DFT results

At the r2SCAN level, LaRu2In2B (space group P4/mmm) shows a V/N of 19 A^3/atom. At the r2SCAN level, NbWTaC3 (space group P3m1) shows a V/N of 11 A^3/atom. At the r2SCAN level, CuPt-ordered In2AsSb (space group R3m) shows a V/N of 32 A^3/atom. At the SevenNet-0+D3(BJ) (machine-learned potential) level, PdCs2F3Br (space group Amm2) (-1.5% equibiaxial strain in (001)) shows a V/N of 26 A^3/atom. Experiment gives unstrained VO2 (P42/mnm) a volume of 9.77 Å³/atom (diffraction). At the MACE-MPA-0 (machine-learned potential) level, rutile VO2 (uniaxial strain ε = -3% along [110]) shows a V/N of 10 A^3/atom. According to MACE-MPA-0 (machine-learned potential), Al4OsLa (space group Pmma) has a V/N of 19 A^3/atom. At the PET-OMat-S (machine-learned potential) level, Ag3Pt3La2 (space group Amm2) (+2.4% equibiaxial strain in (001)) shows a V/N of 22 A^3/atom. According to PBEsol, Gd3CdO (space group R-3m) (uniaxial strain ε = -2% along [0001]) has a V/N of 22 A^3/atom. According to PBEsol, Sn2Co4LuLa3 (space group Amm2) has a V/N of 20 A^3/atom. At the r2SCAN level, AlNi2Cr (space group P4/mmm) shows a V/N of 12 A^3/atom. At the r2SCAN level, VLuPO (space group Pmma) (-1% equibiaxial strain in (100)) shows a V/N of 17 A^3/atom. According to vdW-DF3-opt1, SbAlO3 (space group R3m) has a V/N of 11 A^3/atom. At the PBEsol level, Cd3SnF2 (space group Cmcm) (at 1 GPa) shows a V/N of 19 A^3/atom. At the PBEsol level, GaCo3 (space group Pm-3m) shows a V/N of 11 A^3/atom. According to PBEsol, Al2GaInCu4S8 (space group Amm2) (uniaxial strain ε = +1% along [100]) has a V/N of 19 A^3/atom. According to HSEsol+SOC, Al2CuPt (space group Cmme) has a V/N of 14 A^3/atom. At the PBEsol level, AlCoMn2 (space group F-43m) (remark: doubtful) shows a V/N of 11 A^3/atom. At the SevenNet-0 (machine-learned potential) level, BaAgSeF (space group P4/nmm) shows a V/N of 23 A^3/atom. Measurements on GaP (F-43m) at ambient pressure find a volume of 20.24 Å³/atom (diffraction). At the PBEsol level, wurtzite GaP (pressurized to 4 GPa) shows a V/N of 19 A^3/atom. According to AM05+U, CaSr3O4 (space group Pm-3m) has a V/N of 16 A^3/atom. At the PBEsol level, BeMnO2 (space group I-42d) (remark: not the ground state) shows a V/N of 10 A^3/atom. Measurements on Cu4Ti3 (I4/mmm) find a volume of 13.86 Å³/atom (diffraction). At the PBEsol level, Cu4Ti3 (space group I4/mmm) shows a V/N of 13 A^3/atom. At the r2SCAN level, V2Cu2Se3S3 (space group Pm) shows a V/N of 19 A^3/atom. As measured, unstrained SrNb2O6 (P21/c) has a volume of 13.18 Å³/atom (diffraction). At the PBEsol level, SrNb2O6 (space group P-31m) (-2.4% biaxial strain in the (0001) plane) shows a V/N of 14 A^3/atom.